First-principles data

- face-centered cubic Ni: r2SCAN mean linear thermal expansion (1000 K) 12.1 ppm/K, mean linear thermal expansion (1300 K) 12.3 ppm/K
- pseudowollastonite-type SrSiO$_{3}$: r2SCAN mean linear thermal expansion (1000 K) 12.1 ppm/K, mean linear thermal expansion (1300 K) 12.2 ppm/K
- full-Heusler Co$_{2}$MnGe: r2SCAN mean linear thermal expansion (100 K) 5.0 ppm/K, mean linear thermal expansion (200 K) 8.7 ppm/K, mean linear thermal expansion (300 K) 9.8 ppm/K, mean linear thermal expansion (400 K) 10.3 ppm/K, mean linear thermal expansion (500 K) 10.5 ppm/K, mean linear thermal expansion (700 K) 10.8 ppm/K
- antifluorite Li$_{2}$O: r2SCAN mean linear thermal expansion (100 K) 4.7 ppm/K, mean linear thermal expansion (200 K) 15.3 ppm/K, mean linear thermal expansion (300 K) 21.0 ppm/K, mean linear thermal expansion (400 K) 24.0 ppm/K, mean linear thermal expansion (500 K) 26.0 ppm/K, mean linear thermal expansion (700 K) 27.0 ppm/K [experiment: linear thermal expansion coefficient = 33.6 10⁻⁶/K (300 to 1280 K, mean linear coefficient)]
- NbO (Pm-3m, #221): r2SCAN mean linear thermal expansion (1000 K) 7.0 ppm/K, mean linear thermal expansion (1300 K) 7.1 ppm/K
- Sc$_{3}$SnB (Pm-3m, #221): r2SCAN mean linear thermal expansion (100 K) 5.4 ppm/K, mean linear thermal expansion (200 K) 8.0 ppm/K, mean linear thermal expansion (300 K) 9.0 ppm/K, mean linear thermal expansion (400 K) 9.5 ppm/K, mean linear thermal expansion (500 K) 9.8 ppm/K, mean linear thermal expansion (700 K) 10.0 ppm/K
- MoSi2-type Ti$_{2}$Pd: r2SCAN mean linear thermal expansion (100 K) 6.7 ppm/K, mean linear thermal expansion (200 K) 9.5 ppm/K, mean linear thermal expansion (300 K) 10.3 ppm/K, mean linear thermal expansion (400 K) 10.7 ppm/K, mean linear thermal expansion (500 K) 10.9 ppm/K, mean linear thermal expansion (700 K) 11.1 ppm/K
- Pd5AgP (P4/mmm): r2SCAN mean linear thermal expansion (1000 K) 14.0 ppm/K
- 1T-ZrSe$_{2}$ (P-3m1, #164): r²SCAN+rVV10 mean linear thermal expansion (100 K) 11.3 ppm/K, mean linear thermal expansion (200 K) 13.6 ppm/K, mean linear thermal expansion (300 K) 14.1 ppm/K, mean linear thermal expansion (400 K) 14.3 ppm/K, mean linear thermal expansion (500 K) 14.4 ppm/K, mean linear thermal expansion (700 K) 14.5 ppm/K
- TiCuSi (Pnma, #62): r2SCAN mean linear thermal expansion (1000 K) 11.4 ppm/K, mean linear thermal expansion (1300 K) 11.6 ppm/K
- perovskite YTiO$_{3}$: r²SCAN+U mean linear thermal expansion (100 K) 4.1 ppm/K, mean linear thermal expansion (200 K) 7.8 ppm/K, mean linear thermal expansion (300 K) 9.6 ppm/K, mean linear thermal expansion (400 K) 10.4 ppm/K, mean linear thermal expansion (500 K) 10.8 ppm/K, mean linear thermal expansion (700 K) 11.2 ppm/K
- Hf$_{5}$Te$_{4}$ (I4/m, #87): r2SCAN mean linear thermal expansion (1000 K) 11.5 ppm/K, mean linear thermal expansion (1300 K) 11.6 ppm/K